Ga3Ni2Ca [Cmcm, No. 63] by r2SCAN => energy of formation -0.51 eV/atom
α-Fe2O3 [R-3c] by r2SCAN+U => energy of formation -1.70 eV/atom; vs experiment: formation enthalpy -196.5 kcal/mol (hematite, 298 K)
Ba10Gd4YCu15O35 [Pmmm] by r2SCAN => energy of formation -2.04 eV/atom
Bi2RhCa [P4/nmm, No. 129] by r2SCAN => energy of formation -0.55 eV/atom
Hf7N8 [P-1] by r2SCAN => energy of formation -1.91 eV/atom
Bi2MnZr6 [P-62m, No. 189] by r2SCAN => energy of formation -0.34 eV/atom
two-layer pseudowollastonite (CaSiO3) by r2SCAN => energy of formation -3.26 eV/atom; vs experiment: formation enthalpy -1629.5 kJ/mol (pseudowollastonite, 298 K)
monoclinic GaTe [C2/m, No. 12] by r2SCAN+rVV10 => energy of formation -0.42 eV/atom; vs experiment: formation enthalpy -78 kJ/mol (298 K, calorimetry)
CrCaF6 [R-3, No. 148] by r2SCAN+U => energy of formation -3.27 eV/atom
Ga6Ba5O14 [Cmc21, No. 36] by r2SCAN+rVV10 => energy of formation -2.55 eV/atom
RhPdO2 [R-3m, No. 166] by r2SCAN => energy of formation -0.74 eV/atom
Ga2Y [P6/mmm, No. 191] by r2SCAN+rVV10 => energy of formation -0.79 eV/atom; vs experiment: formation enthalpy -204 kJ/mol, or -0.706 eV per atom (give or take 0.024, by direct synthesis calorimetry)
Zn5TeSe4 [I-4m2, No. 119] by r2SCAN+rVV10 => energy of formation -0.76 eV/atom
Ga3RuMg2 [P63/mmc, No. 194] by r2SCAN => energy of formation -0.29 eV/atom
Al3ReTi2 [P63/mmc, No. 194] by r2SCAN => energy of formation -0.41 eV/atom
InAuSe2 [I-42m, No. 121] by r2SCAN => energy of formation -0.47 eV/atom
Zr2Se3S3 [Pm, No. 6] by r2SCAN+rVV10 => energy of formation -1.31 eV/atom
C49 TiSi2 by r2SCAN => energy of formation -0.55 eV/atom; vs experiment: TiSi2 (Fddd): formation enthalpy -42.9 kcal/mol (298 K)
sarcopside-type Ni3P2O8 [P21/c, No. 14] by r2SCAN+U+rVV10 => energy of formation -1.98 eV/atom
Y3AlC [Pm-3m] by r2SCAN => energy of formation -0.53 eV/atom
VTe2 [C2/m, No. 12] by r2SCAN+rVV10 => energy of formation -0.45 eV/atom
V2ScO6 [Cm, No. 8] by r2SCAN+U => energy of formation -2.81 eV/atom
Bi2Ge3Se6 [R3m, No. 160] by optB86b-vdW => energy of formation -0.27 eV/atom
WAlO4 [C2/m, No. 12] by r2SCAN+U => energy of formation -2.67 eV/atom
Ga2Co3Mn3 [R3m, No. 160] by r2SCAN => energy of formation -0.25 eV/atom
ZrLiKS3 [Cmcm, No. 63] by HSE06 => energy of formation -1.65 eV/atom
SnNiTm [Pnma, No. 62] by r2SCAN+rVV10 => energy of formation -0.74 eV/atom
hexagonal La2O3 [P-3m1] by r2SCAN => energy of formation -3.68 eV/atom; vs experiment: formation enthalpy -1799 kJ/mol, or -3.7291 eV/atom (298 K)
Zr2Hf2O [P4/mmm, No. 123] by r2SCAN => energy of formation -1.16 eV/atom
antiperovskite SnFe3C [Pm-3m, No. 221] by r2SCAN => energy of formation 0.17 eV/atom
Ac2Ge2Te [R-3m, No. 166] by r2SCAN+rVV10 => energy of formation -1.21 eV/atom
Nb2Sr2O7 [Cmc21, No. 36] by r2SCAN => energy of formation -3.21 eV/atom